With PET-OMAD-S (machine-learned potential), we obtain for ordered In0.5Ga0.5N (P3m1) (biaxially strained by +0.75% in the (0001) plane) (remark: without LO-TO splitting) a highest optical phonon frequency at Γ of 631 cm^-1.

Calculations on Pb2SrCl6 (I4/mmm) with PET-OMAD-S (machine-learned potential) (remark: without LO-TO splitting) yield a highest optical phonon frequency at Γ of 255 cm^-1.

Calculations on Sc6C5N (C2/m) with PET-OMat-S (machine-learned potential) (remark: without LO-TO splitting) yield a highest optical phonon frequency at Γ of 543 cm^-1.

With GGA-PBEsol, we obtain for EuPb3 (Pm-3m) (remark: not the ground state; without LO-TO splitting) a highest optical phonon frequency at Γ of 107 cm^-1.

With GGA-PBE, we obtain for MgPt2 (Fd-3m) (remark: without LO-TO splitting) a highest optical phonon frequency at Γ of 255 cm^-1.

Calculations on BaSrTiSnO6 (Pmm2) with rigid-ion Morse (force field) (remark: doubtful; without LO-TO splitting) yield a highest optical phonon frequency at Γ of 751 cm^-1.

With r²SCAN, we obtain for wurtzite InN (P63mc) (remark: without LO-TO splitting) a highest optical phonon frequency at Γ of 571 cm^-1. In the lab, InN (F-43m) shows a highest zone-centre phonon of 457 cm⁻¹ (film, Raman scattering).

With GGA-PBE, we obtain for divanadium nitride (P-3m1) (lattice fixed to that of Ta2N) (remark: without LO-TO splitting) a highest optical phonon frequency at Γ of 470 cm^-1.

With r²SCAN, we obtain for ordered Zr0.5Ti0.5O2 (I-4m2) (+2% (001) biaxial strain, out-of-plane dimension fixed) (remark: without LO-TO splitting) a highest optical phonon frequency at Γ of 607 cm^-1. Measurements on unstrained Zr0.5Ti0.5O2 (alloy, Pbcn) find a highest zone-centre phonon of 799 cm⁻¹ (Raman spectroscopy).

Calculations on WMoSe2Te2 (P3m1) (biaxially strained by +2.25% in the (0001) plane) with rVV10 (remark: without LO-TO splitting) yield a highest optical phonon frequency at Γ of 308 cm^-1.

With GGA-PBE, we obtain for ordered AlAs0.5Sb0.5 (R3m) (biaxially strained by +2.4% in the (10-10) plane) (remark: without LO-TO splitting) a highest optical phonon frequency at Γ of 325 cm^-1.

With GGA-PBE, we obtain for rhombohedral Sb (R-3m) (+0.75% uniaxial strain along [0001]) (remark: without LO-TO splitting) a highest optical phonon frequency at Γ of 147 cm^-1. Measurements on unstrained Sb (R-3m) find a highest zone-centre phonon of 155.8 cm⁻¹ (single crystal, 7 K, femtosecond pump-probe reflectivity).

Calculations on L10 FePd (P4/mmm) (at 5 GPa) with GGA-PBEsol (remark: without LO-TO splitting) yield a highest optical phonon frequency at Γ of 264 cm^-1.

Calculations on PdMn (P4/mmm) (lattice fixed to that of NiMn) with GGA-PBE (remark: without LO-TO splitting) yield a highest optical phonon frequency at Γ of 296 cm^-1.

Calculations on a freestanding sheet of ordered W0.5Mo0.5S2 (uniaxial strain εxx = +0.8%, x ∥ shortest lattice vector) with Stillinger-Weber (force field) (remark: without LO-TO splitting) yield a highest optical phonon frequency at Γ of 499 cm^-1.

With PET-OMAD-S (machine-learned potential), we obtain for ZrSiC2 (P3m1) (remark: without LO-TO splitting) a highest optical phonon frequency at Γ of 832 cm^-1.